Simulation summary

## β-ZnC2O4, Cd_Zn center, on 1 of 4 sublattice sites
DD-r2SCANH results
computed largest gap near EF: 6.970 eV
computed HOMO-LUMO gap: 6.970 eV

## triclinic HgZn2SeTe2 (P1)
r2SCAN+D3(BJ)-ATM results
computed largest gap near EF: 0.314 eV
computed HOMO-LUMO gap: 0.314 eV

## In2AsSb (P1), neutral Sb vacancy (site 2 of 2), 32-atom cell
DFT (PBEsol) results
computed largest gap near EF: 0.290 eV
computed HOMO-LUMO gap: 0.000 eV
lab value: InAs0.50Sb0.50 (alloy, zinc blende, F-43m): band gap 0.11 eV (film, 5 K, magneto-infrared transmission)

## Cu2HgO4 (I41/a), Zn substituting for Hg, 1 in 4
hybrid DFT (HSE06) results
computed largest gap near EF: 1.745 eV
computed HOMO-LUMO gap: 1.745 eV

## triclinic ScSbSe2Te (P1)
HSE06+D3(BJ) results
computed largest gap near EF: 1.076 eV
computed HOMO-LUMO gap: 1.076 eV

## orthorhombic GeSiO4 (Pmmm), Vac_O[0] center (next to 3 Si), 48-atom supercell
DFT (r2SCAN) results
computed largest gap near EF: 2.518 eV
computed HOMO-LUMO gap: 2.518 eV

## monoclinic UPb2TeO8 (P21/c), Vac_O[0] center (site 3 of 4), 24-atom supercell
hybrid DFT (HSE06) results
remark: doubtful
computed largest gap near EF: 1.437 eV

## monoclinic Mg3Cd3Hg9PTe14 (Cm)
hybrid DFT (HSE06) results
computed largest gap near EF: 0.564 eV
computed HOMO-LUMO gap: 0.000 eV

## monoclinic YLuTa2O8 (C2), Ir_Ta center (site 1 of 2), on 1 of 4 sublattice sites
DFT (PBEsol) results
computed largest gap near EF: 1.456 eV
computed HOMO-LUMO gap: 0.000 eV

## Sc2MnS4 (C2/m), Cl substituting for S (4-fold site), 1 in 16
hybrid DFT (HSE06) results
computed largest gap near EF: 1.772 eV
computed HOMO-LUMO gap: 0.000 eV

## trigonal Cd3Zn3Se5Te (P3m1), Ga_Zn center (site 2 of 3), on 1 of 12 sublattice sites
hybrid DFT (HSE06) results
remark: doubtful
computed largest gap near EF: 0.602 eV
total magnetic moment per cell: 0.000 Bohr magnetons
max. atomic spin moment ms: 0.000 Bohr magnetons

## In2Ga2Al3Sb7 (Imm2)
hybrid DFT (HSE06) results
computed largest gap near EF: 1.141 eV
computed HOMO-LUMO gap: 1.141 eV